Electron mobility at 300 K: calculated and measured

### defect chalcopyrite CdGa2S4 (I-4)
| source | value | notes |
|---|---|---|
| PBEsol on HSE06 bands + SOC | 247.7 cm²/(V s) | calculated |
| lab | 60 cm²/(V s) | defect chalcopyrite, 298 K |

### zinc-blende GaAs
| source | value | notes |
|---|---|---|
| PBEsol on HSE06 bands + SOC | 9124 cm²/(V s) | calculated |
| lab | 8800 cm²/(V s) | cubic |
| lab | 8000 cm²/(V s) | 295 K, Hall mobility |

### CdAs2 (I4122)
| source | value | notes |
|---|---|---|
| PBEsol on HSE06 bands + SOC | 597.6 cm²/(V s) | calculated |
| lab | 400 cm²/(V s) | tetragonal, single crystal, 5e+14 carriers per cm³, along c, 297 K, Hall mobility, n-type, approximate |
| lab | 100 cm²/(V s) | tetragonal, single crystal, 5e+14 carriers per cm³, along a, 297 K, Hall mobility, n-type, approximate |